Simulation summary

stannite Cu₂HgSiTe₄ in No. 121, B incorporated on the Si sublattice, 1 in 4
functional: DFT (r2SCAN)
a: 6.095 Å
unit-cell parameter c: 11.77 Å
average nearest-neighbor distance at the 4-coordinate dopant site: 2.318 Å
ΔV/V (per-atom volumes): -2.522 %

MoSSe in No. 8, isolated sheet, 1 layer
functional: HSE06@PBE
calculated band gap E_g: 2.14 eV
experiment: MoSSe (P3m1): optical gap 1.78 eV (film, 1 layer, 0 K, photoluminescence of the neutral exciton)

TaSTe in No. 216
functional: DFT (r2SCAN)
remark: doubtful
density of states within about 0.4 eV of the Fermi energy: 0.646 states/eV per atom

Cd5HgS3Se3 in Pm
functional: revPBE+D3(BJ)
atomic volume: 26.9 Å³ per atom

AlIn7Te2Se3S3 in P3m1
functional: PBE+D3(BJ)
enthalpy of formation: -0.45 eV atom⁻¹

ordered PbSe₀.₅S₀.₅, isolated sheet
functional: DFT-PBEsol
reciprocal of the direction-averaged inverse hole effective mass: 0.132 mₑ

Ta₂WRu in No. 123, Hf incorporated on the Ta sublattice, 1 in 16
functional: DFT-PBEsol
a: 3.177 Å
unit-cell parameter c: 6.370 Å
average nearest-neighbor distance at the 8-coordinate dopant site: 2.779 Å
ΔV/V (per-atom volumes): 0.423 %

Ta₃Nb₂Si₃C₂ in No. 44
functional: DFT-PBEsol
mean bond length at the Si site for 6-fold coordination: 2.614 Å

MnFe2CoNi2 in P2/m, (001) surface, 6.1 Å film
functional: DFT (LDA)
work function φ: 5.06 eV

CsCl-type CoFe, (110) face, 7.9 Å film
functional: DFT-PBEsol
average nearest-neighbor distance: 2.381 Å
slab thickness d between the centres of the outermost atoms: 5.985 Å
shortest nearest-neighbor distance: 2.333 Å

Ni3P2Cl2 in C2/m
functional: DFT-PBE
atomic volume: 15.3 Å³ per atom

AuAg in Pmmn, (010) surface, 6.1 Å film
functional: revPBE
work function φ: 4.47 eV

Mg2Ag in I4/mmm, Sn substituting for Mg, 1 in 18
functional: TPSS
remark: doubtful: it includes the strain energy of another functional's geometry
substitution energy: 0.17 eV

ScAlO₃ (scandium aluminate) in No. 155, F incorporated on the O sublattice (next to 2 Al and 2 Sc), 1 in 24
functional: SevenNet-l3i5 (machine-learned potential)
substitution energy: 0.82 eV

C54 titanium disilicide in No. 70, (010) face, 6.2 Å film
functional: DFT-PBE
density of states within about 0.2 eV of the Fermi energy: 0.607 states/eV per atom

ordered EuSe₀.₇₅S₀.₂₅ in No. 221
functional: PW91
remark: doubtful: it includes the strain energy of another functional's geometry
mixing enthalpy with respect to Fm-3m EuS and Fm-3m EuSe: 12.42 meV/atom

SnSiGeO₆ in No. 1, neutral O vacancy (site 5 of 6), 27-atom cell
functional: DFT (r2SCAN)
calculated width of the largest electronic gap close to E_F: 3.462 eV
calculated gap between the highest occupied and lowest unoccupied levels: 3.462 eV

PbCdSeTe in R3m, (11-20) surface, 4.3 Å film
functional: DFT-PBEsol
conduction band minimum below the vacuum level: 3.62 eV

ordered Mg₀.₅Zn₀.₅Se in No. 156, I incorporated on the Se sublattice (site 2 of 6), 1 in 18
functional: PBE+D3(BJ)
remark: doubtful: it includes the strain energy of another functional's geometry
substitution energy: 1.71 eV

orthorhombic zinc chloride, (100) face, 6.4 Å film
functional: DFT-PBEsol
average nearest-neighbor distance: 2.243 Å
slab thickness d between the centres of the outermost atoms: 3.917 Å
shortest nearest-neighbor distance: 2.228 Å

ordered Si₀.₅Ge₀.₅O₂ in No. 1
functional: PBEsol+D3
remark: doubtful: it includes the strain energy of another functional's geometry
mixing enthalpy with respect to P1 SiO₂ and P1 GeO₂: 9.157 meV/atom

LuYOsAg in No. 216, (110) face, 9.7 Å film
functional: DFT-PBEsol
calculated band gap E_g: 0.00 eV

Fe₃Co₂Pt in No. 10, Ni incorporated on the Co sublattice (14-fold site), 25% Ni
functional: WC
density of states within about 0.4 eV of the Fermi energy: 0.885 states/eV per atom
spin polarization around the Fermi energy: -44.40 %
total spin magnetic moment of the cell: 22.61 μ_B
largest single-site spin moment (m_max): 2.804 μ_B

ordered NiGe₀.₂₅Si₀.₇₅ in No. 6, neutral C interstitial, 32-atom cell, from the pure elements
functional: PET-OMat-S (machine-learned potential)
E_form: 2.76 eV